Benchmark for tetragonal Mn3Ga

### Density
| source | value | notes |
|---|---|---|
| PBE | 7.7 g/cm³ | calculated |
| r2SCAN | 7.313 g/cm³ | calculated |
| expt. | 7184 kg/m³, or 7.184 g/cm³ | tetragonal, 300 K, from X-ray cell |

### Net moment
| source | value | notes |
|---|---|---|
| LDA | 0.294 μB/atom | calculated |
| PBEsol | 0.402 μB/atom | calculated |
| optB88-vdW | 0.445 μB/atom | calculated |
| WC | 0.447 μB/atom | calculated |
| TASK | 0.885 μB/atom | calculated |
| r2SCAN+rVV10 | 0.495 μB/atom | calculated |
| PBEsol+SOC | 0.453 μB/atom | calculated |
| LAK | 0.593 μB/atom | calculated |
| PBE | 0.43 μB/atom | calculated |
| r2SCAN | 0.501 μB/atom | calculated |
| expt. | 0.25 μB | saturation moment per atom, tetragonal D0_22, approximate value |
| expt. | 0.1 μB | saturation moment per atom, D0_22 |
| expt. | 0.26 μB | saturation moment per atom, D022 |

### Lattice constant c
| source | value | notes |
|---|---|---|
| r2SCAN | 7.312 Å | calculated |
| expt. | 7.113 Å | D0_22, polycrystal, annealed at 400 C, XRD Rietveld refinement |
| expt. | 7.098 Å | 300 K, powder XRD |
| expt. | 7.1 Å | tetragonal |
| expt. | 7.097 Å | tetragonal D0_22, 300 K, X-ray diffraction |